## SrCaO2 [No. 166], uniaxial strain ε = +2.4% along [0001]
DFT (PBEsol) results
calculated band gap: 3.3 eV

## GaAlO3 [No. 8], at 3 GPa
PBE0@PBE results
calculated band gap: 5.9 eV
experimental value: GaAlO3 (alloy, R-3c): band gap = 6.45 eV (film, XPS energy-loss onset)

## rhodochrosite (manganese carbonate), under biaxial strain of +2% in the (10-10) plane
MACE-MPA-0 (machine-learned potential) results
volume: 11 Å³/atom
experimental value: unstrained MnCO3 (R-3c): volume = 10.29 Å³/atom (295 K, diffraction)

## VMoAs2 [No. 156]
PET-OMat-S (machine-learned potential) results
shear modulus (Hill average): 95.84 GPa
Young's modulus (Hill average): 238.1 GPa
elastic constant C11: 221.1 GPa
elastic constant C12: 75.90 GPa
elastic constant C13: 132.7 GPa
elastic constant C33: 317.2 GPa

## K2MnF4 (potassium tetrafluoromanganate(II)) [No. 139], under biaxial strain of +1% in the (001) plane
DFT (r2SCAN) results
largest spin moment on one atom: 4.168 μB
experimental value: unstrained K2MnF4 (K2NiF4 type, I4/mmm): ordered moment = 4.54 μB (single crystal, for Mn, 4.2 K, neutron scattering)

## Au3Ga3Sn2 [No. 25]
revTPSS results
remark: doubtful: it includes the strain energy of another functional's geometry
formation energy: 0.0 eV/atom

## Ga2InP2As [No. 44], uniaxial strain ε = -0.8% along [100]
DFT (PBEsol) results
energy relative to the unstrained cell: 0.498 meV/atom
uniaxial stress, positive in tension: -0.891 GPa

## HfNiTi2Si4 [No. 123]
optB88-vdW results
remark: doubtful: it includes the strain energy of another functional's geometry
formation energy: -0.3 eV/atom

## TaNbCo3Ga [No. 187]
DFT (PBE) results
density of states within about 0.4 eV of the Fermi level: 1.293 states/eV per atom

## willemite-II silicon nitride [No. 220], uniaxial strain ε = -1.5% along [001]
MACE-MPA-0 (machine-learned potential) results
energy relative to the unstrained cell: 1.714 meV/atom
uniaxial stress, positive in tension: -3.711 GPa

## CuY3S3TeSe [No. 174], keeping the NaY3S3TeSe lattice
DFT (PBE) results
calculated smallest direct gap: 1.445 eV

## Sr3Nb2S7 [C2/m], at 1 GPa
DFT (PBEsol) results
lattice constant a: 6.713 Å
lattice constant b: 6.710 Å
lattice constant c: 12.54 Å
density: 4.108 g/cm³
mean distance to the nearest neighbour: 2.550 Å
shortest distance from S to its first shell of neighbours: 2.372 Å

## GaAl2 [No. 139], uniaxial strain ε = +0.8% along [100]
AM05 results
remark: doubtful: the k-mesh, or the interpolation on it, may be too coarse
density of states within about 0.2 eV of the Fermi level: 0.353 states/eV per atom
mean Fermi velocity: 13.21 10⁵ m/s

## GeSi2 [No. 8], at 6 GPa
GFN1-xTB (tight binding) results
calculated smallest direct gap: 0.382 eV

## WMoO6 [No. 51], [100]–[001] shear strain: +2.4%
DFT (PBE) results
calculated smallest direct gap: 0.189 eV

## GaSc3N4 [No. 139]
LAK results
remark: doubtful: it includes the strain energy of another functional's geometry
energy relative to the P4/mmm order: 14.45 meV/atom

## YTaBr2Cl6 [P1], +1% uniaxial strain along [001]
HSE06@PBE results
calculated band gap: 3.0 eV

## InGa2P3 [No. 156], uniaxial strain ε = -3% along [0001]
GW (G0W0@PBE) results
calculated smallest direct gap: 1.651 eV

## HfO2 (hafnia), atomically thin sheet, isotropic in-plane strain of -1.2%
HSEsol results
electron affinity: 2.8 eV

## Mg3CdZn2O6 [No. 8], under biaxial strain of -2% in the (001) plane
DFT (PBE) results
remark: doubtful
hole mass (harmonic mean over directions): 1.003 m_e

## NaLiO2 [No. 194]
SevenNet-l3i5 (machine-learned potential) results
remark: doubtful: the cell is unstable against strain in DFT
elastic constant C11: -17.34 GPa
elastic constant C12: 240.8 GPa
elastic constant C13: 25.89 GPa
elastic constant C33: 79.11 GPa
elastic constant C44: 11.63 GPa

## TiGeO4 [No. 14], uniaxial strain ε = -4.5% along [100]
rev-vdW-DF2 results
calculated band gap: 1.6 eV

## CuPt-ordered GaInSb2
PET-OMat-S (machine-learned potential) results
volume: 33 Å³/atom

## beta-gallium selenide, under biaxial strain of +1.6% in the (0001) plane
PBEsol+D3(BJ) results
energy relative to the unstrained cell: 4.313 meV/atom
mean in-plane stress, positive in tension: 1.838 GPa

## GaB2P3 [No. 36], under biaxial strain of -1.2% in the (100) plane
CHGNet 0.3.0 (machine-learned potential) results
volume: 14 Å³/atom

## HfTiO4 (hafnium titanate) [No. 31], under biaxial strain of +2.25% in the (001) plane
DFT (PBEsol) results
volume: 19 Å³/atom

## Ge3Si13 [No. 6]
DFT (PBEsol) results
hole mass (harmonic mean over directions): 0.185 m_e

## Cd3Cu3S5Se [No. 8]
DFT (PBEsol) results
mean distance from the Cu site to its 4 nearest neighbours: 2.301 Å

## Ga2SeS [No. 160]
DFT (LDA) results
volume: 22 Å³/atom

## 3R-MoSSe [R3m], +2% uniaxial strain along [11-20]
PBE+D3(BJ) results
lattice constant c: 18.31 Å
density: 6.192 g/cm³
mean distance to the nearest neighbour: 2.439 Å
shortest distance from S to its first shell of neighbours: 2.398 Å
longest distance from S to its first shell of neighbours: 2.414 Å
mean transverse strain: -0.455 %

## Li2Sn2O5 [No. 37], uniaxial strain ε = +1.5% along [010]
DFT (PBEsol) results
energy relative to the unstrained cell: 0.692 meV/atom
uniaxial stress, positive in tension: 1.019 GPa

## NaPF4 [No. 166]
DFT (LDA) results
formation energy: -2.3 eV/atom